| Formula | Symmetry | System | Functional | Remark | Result | expt. |
|---|---|---|---|---|---|---|
| MoW2NbC4 | Pmm2 | pressurized to 5 GPa | rev-vdW-DF2 | - | density of states within about 0.2 eV of the Fermi energy 0.360 states/eV per atom | - |
| Sc4AsN3 | Cm | - | LAK | doubtful | orientationally averaged effective hole mass (harmonic average) 1.124 m_0 | - |
| Fe3C2 | Pnma | - | PBE | - | density of states within about 0.4 eV of the Fermi energy 0.737 states/eV per atom; DOS spin polarization near EF -21.86 %; maximum site-projected spin moment 1.731 Bohr magnetons | - |
| LaPd2Ga3 | P6/mmm | (10-10) plane strained biaxially by +2.4%, remaining dimensions unchanged | r²SCAN | - | average nearest-neighbour interatomic distance 2.782 Å; shortest Pd–neighbor distance in the first coordination shell 2.704 Å; longest Pd–neighbour distance in the first coordination sphere 2.722 Å | - |
| Ge2SnO4 | Pbam | - | PBEsol | - | conduction-band effective mass 0.49 m_0 | - |
| HfPtSe4 | P2/m | - | MACE-MPA-0+D3(BJ) (machine-learned potential) | - | compression modulus 42 GPa | - |
| Pb2CaCl6 | I4/mmm | - | HSE06@PBE | - | calculated smallest direct gap 3.825 eV | - |
| Sb2Te3 | R-3m | -1.5% biaxial strain in the (0001) plane | r2SCAN+rVV10 | - | ΔE vs. the undeformed cell 3.699 meV/atom; average in-plane normal stress (+ tensile, − compressive) -1.196 GPa | - |
| FeAl | Pm-3m | -2% uniaxial strain along [001] | EAM (force field) | - | volume per atom 13.4 Å3/atom | unstrained FeAl (Pm-3m): volume 12.32 Å³/atom (diffraction) |
| NbMoN2Br2 | P-6m2 | - | PBE | doubtful: it includes the strain energy of another functional's geometry | formation energy from the elements 0.07 eV atom⁻¹ | - |
| PdCo2Ni | P2_1/m | - | vdW-DF | - | density of states within about 0.2 eV of the Fermi energy 0.952 states/eV per atom; DOS spin polarization near EF -70.02 %; maximum site-projected spin moment 1.722 Bohr magnetons | - |
| NbBr4 | C2/m | (100) plane strained biaxially by +4.5%, remaining dimensions unchanged | r2SCAN+D3(BJ) | - | average nearest-neighbour interatomic distance 2.544 Å; shortest Br–neighbor distance in the first coordination shell 2.465 Å; longest Br–neighbour distance in the first coordination sphere 2.743 Å | - |